At the DFT-r2SCAN level, Co2Fe2Ni (R3m) shows a net moment of 1.98 μB/atom. According to MS1, a neutral gold-site vacancy (VAu) (12-fold site) in Au6Mg (P4/mmm) (28-atom supercell) has a density of states within about 0.4 eV of the Fermi level of 0.281 states/eV per atom. At the r2SCAN+D3(BJ)+SOC level, CdHg2S3 (Cc) shows a computed band gap of 0.30 eV. According to DFT-r2SCAN, C2MnPtV4 (Immm) has an elastic Debye temperature of 581.5 K. At the DFT-HSE06 level, Ni3Al (P63/mmc) shows a density of states within about 0.2 eV of the Fermi level of 0.360 states/eV per atom, a spin polarisation near the Fermi level of -21.02 % and a largest spin moment on one atom of 0.547 μB. Measurements on Ni3Al (cubic Cu3Au type (L1_2), Pm-3m) find an ordered moment of 0.075 μB (for Ni, magnetisation). At the r2SCAN+D3(BJ) level, Al substituting for S (site 2 of 3) in ZrS3 (P21/m) (1 in 36) (remark: doubtful) shows a net spin moment of the cell of 0.004 μB and a largest spin moment on one atom of 0.070 μB. At the DFT-HSE06 level, the (010) surface of In2TeMoO8 (Cmmm) (10.4 Å film) shows an electron affinity of 5.29 eV. According to GW (G0W0@r2SCAN), Pb4SSeTe2 (R-3m) has a computed widest gap near the Fermi level of 0.813 eV and a computed gap between filled and empty levels of 0.813 eV. At the DFT (LDA) level, Rb substituting for K (site 2 of 2) in K2LaYO4 (P2/m) (1 in 8) (remark: doubtful: it includes the strain energy of another functional's geometry) shows a substitution energy of 0.28 eV. At the r2SCAN+rVV10 level, a neutral bismuth-site vacancy (VBi) (4-fold site) in Bi4HfNi4Zr2 (Fmm2) (33-atom supercell) shows a computed gap between filled and empty levels of 0.000 eV. At the DFT-PBEsol level, ordered Na0.75Li0.25O (Cm) shows a volume of 12.9 Å³/atom. At the DFT-PBEsol level, CsH6KSi(110) surface (F-43m) (8.6 Å thick film) shows a surface energy of 0.18 J/m2. According to DFT-r2SCAN, Cd3Pb3S5Se (P1) has a computed widest gap near the Fermi level of 1.199 eV and a computed gap between filled and empty levels of 1.199 eV. According to r2SCAN-L, AgVZr (P4/nmm) has a density of states within about 0.4 eV of the Fermi level of 0.921 states/eV per atom. At the DFT-HSE06 level, Cu2Mg(10-10) surface (P6_3/mmc) (8.5 Å thick film) shows a density of states within about 0.2 eV of the Fermi level of 0.302 states/eV per atom. At the DFT-PBEsol level, HfLiAu3Hg (Cm) shows a transverse speed of sound in a polycrystal of 1.401 km/s and an elastic Debye temperature of 180.4 K. According to DFT (LDA), YNiAl3 (Pnma) (remark: doubtful: it includes the strain energy of another functional's geometry) has an energy of formation of -0.63 eV/atom. In the lab, it shows a formation enthalpy of -299 kJ/mol, or -0.6198 eV/atom (high-temperature direct synthesis calorimetry). According to MACE-MPA-0+D3(BJ) (machine-learned potential), CdCsInP2(100) surface (C2/m) (13.7 Å thick film) has a surface energy of 0.45 J/m2. At the LAK level, S substituting for Se (3-fold site) in a sheet of Bi2Sb2Se3Te3 (1 in 6) (remark: doubtful) shows an ionization energy of 5.46 eV. According to MACE-MPA-0 (machine-learned potential), Al12Co3NiTa8 (R-3m) has a shear modulus (Hill average) of 104.9 GPa, a Young's modulus (Hill average) of 263.9 GPa, an elastic constant C11 of 317.1 GPa, an elastic constant C12 of 111.9 GPa, an elastic constant C13 of 110.1 GPa and an elastic constant C33 of 338.8 GPa. At the EAM (force field) level, Fe2Ni5 (R-3m) shows a lowest optical phonon at the zone centre (negative if imaginary) of 56.32 cm⁻¹. According to rev-vdW-DF2, the (100) surface of NbAs2 (C2/m) (12.2 Å film) has a work function of 4.96 eV. According to DFT-HSE06, LaMgRhSi2(100) surface (I-4m2) (4.1 Å thick film) has a work function of 2.93 eV. According to DFT-r2SCAN, Ca2Hf3O8(110) surface (C2/m) (5.5 Å thick film) has a surface energy of 1.27 J/m2.